Calculated properties

trigonal Te
functional: PBE+D3(BJ)
cell volume per atom: 31.9 Å³/atom
experimental value: volume = 33.99 Å³/atom (diffraction)

GeRuSe4 (Cmmm)
functional: PBE
cell volume per atom: 22.6 Å³/atom